Pt$_{3}$Ho (Pm$\bar{3}$m) by isotropic Eliashberg theory in r²SCAN -> superconducting temperature by isotropic Eliashberg theory 0.0 K
Hg$_{3}$Dy$_{2}$ (I4/mmm) by isotropic Eliashberg theory in r²SCAN -> superconducting temperature by isotropic Eliashberg theory 0.2 K
CdNi$_{2}$Pr$_{2}$ (P4/mbm) by isotropic Eliashberg theory in r²SCAN -> superconducting temperature by isotropic Eliashberg theory 0.6 K
Pd$_{2}$BaLi$_{4}$ (P4$_{2}$/mnm) by isotropic Eliashberg theory in r²SCAN -> superconducting temperature by isotropic Eliashberg theory 0.0 K
Zr6PdZn (I4/mmm) by isotropic Eliashberg theory in r²SCAN -> superconducting temperature by isotropic Eliashberg theory 0.8 K
Nb$_{2}$BN (Cmcm) by isotropic Eliashberg theory in r²SCAN -> superconducting temperature by isotropic Eliashberg theory 3.4 K
Zr$_{8}$Mg (I4/mmm) by isotropic Eliashberg theory in r²SCAN -> superconducting temperature by isotropic Eliashberg theory 5.6 K
Mg$_{6}$Ca$_{6}$Ba (Immm) by isotropic Eliashberg theory in r²SCAN -> superconducting temperature by isotropic Eliashberg theory 0.0 K
InPdSr (Pnma) by isotropic Eliashberg theory in r²SCAN -> superconducting temperature by isotropic Eliashberg theory 0.0 K
GaZr$_{3}$C$_{4}$ (Pm$\bar{3}$m) by isotropic Eliashberg theory in PBEsol -> superconducting temperature by isotropic Eliashberg theory 2.9 K
Sc$_{6}$Sb$_{5}$Se (C2/m) by isotropic Eliashberg theory in r²SCAN -> superconducting temperature by isotropic Eliashberg theory 0.0 K
Al$_{2}$ScGe (I4/mmm) by isotropic Eliashberg theory in PBEsol -> superconducting temperature by isotropic Eliashberg theory 0.0 K
Al$_{4}$MgCa (F$\bar{4}$3m) by isotropic Eliashberg theory in r²SCAN -> superconducting temperature by isotropic Eliashberg theory 1.9 K
In$_{4}$PS$_{3}$ (I4/mmm) by isotropic Eliashberg theory in PBEsol -> superconducting temperature by isotropic Eliashberg theory 4.5 K
Au2HgIn2Sn (R3m) by isotropic Eliashberg theory in r²SCAN -> superconducting temperature by isotropic Eliashberg theory 0.9 K
CuRu$_{4}$Ta$_{3}$ (Im$\bar{3}$m), spin-orbit: if heavy by Eliashberg theory (on r²SCAN's linear response, with PBEsol's spin-orbit correction) -> superconducting temperature by isotropic Eliashberg theory 0.0 K, superconducting temperature by anisotropic Eliashberg theory in r2SCAN, with any correction for spin-orbit coupling 0.2 K, electron-phonon coupling λ 0.24, logarithmic mean energy of the phonons that couple in r2SCAN, with any correction for spin-orbit coupling 17.5 meV, Sommerfeld coefficient γ in r2SCAN, with any correction for spin-orbit coupling 9.05 mJ/(mol K²), product of λ and the phonons' mean square energy in r2SCAN, with any correction for spin-orbit coupling 89 meV²
Al$_{5}$GaTi$_{4}$ (P4/m), spin-orbit: if heavy by isotropic Eliashberg theory in r²SCAN -> superconducting temperature by isotropic Eliashberg theory 0.0 K
CuZr$_{4}$Ge (P4/mcc), spin-orbit: if heavy by isotropic Eliashberg theory in r²SCAN -> superconducting temperature by isotropic Eliashberg theory 7.6 K
Zr2Mo2C3 (C2/m) by isotropic Eliashberg theory in r²SCAN -> superconducting temperature by isotropic Eliashberg theory 1.9 K
Ga$_{3}$Zr (I4/mmm), spin-orbit: if heavy by isotropic Eliashberg theory in r²SCAN -> superconducting temperature by isotropic Eliashberg theory 0.0 K
Ba2Ir5B4 (Fmmm) by isotropic Eliashberg theory in PBEsol -> superconducting temperature by isotropic Eliashberg theory 2.7 K
Sr2CuGa (R3m) by isotropic Eliashberg theory in r²SCAN -> superconducting temperature by isotropic Eliashberg theory 0.0 K
Pd$_{3}$BaGe (Imma) by isotropic Eliashberg theory in PBEsol -> superconducting temperature by isotropic Eliashberg theory 0.0 K
Nb$_{2}$ZrC$_{3}$ (P$\bar{3}$m1), spin-orbit: if heavy by isotropic Eliashberg theory in r²SCAN -> superconducting temperature by isotropic Eliashberg theory 8.4 K
Zn$_{5}$Dy$_{4}$Ca (P4/mmm) by isotropic Eliashberg theory in r²SCAN -> superconducting temperature by isotropic Eliashberg theory 1.7 K
Sc$_{5}$Se$_{6}$ (C2/m) by isotropic Eliashberg theory in r²SCAN -> superconducting temperature by isotropic Eliashberg theory 0.3 K
La4Ge2Cl3 (P-3m1) by isotropic Eliashberg theory in r²SCAN -> superconducting temperature by isotropic Eliashberg theory 0.0 K
ScMgMo (P4/nmm) by isotropic Eliashberg theory in r²SCAN -> superconducting temperature by isotropic Eliashberg theory 0.0 K
Al$_{3}$Pd$_{2}$La (P6/mmm) by isotropic Eliashberg theory in r²SCAN -> superconducting temperature by isotropic Eliashberg theory 0.5 K; vs measured: superconducting temperature = 0.8 K
In$_{3}$Zr$_{5}$Mg (P6$_{3}$/mcm) by isotropic Eliashberg theory in r²SCAN -> superconducting temperature by isotropic Eliashberg theory 1.2 K
In$_{4}$Se$_{3}$S$_{2}$ (C2/m) by isotropic Eliashberg theory in r²SCAN -> superconducting temperature by isotropic Eliashberg theory 1.0 K
Hf$_{2}$CS MAX phase by isotropic Eliashberg theory in r²SCAN -> superconducting temperature by isotropic Eliashberg theory 0.0 K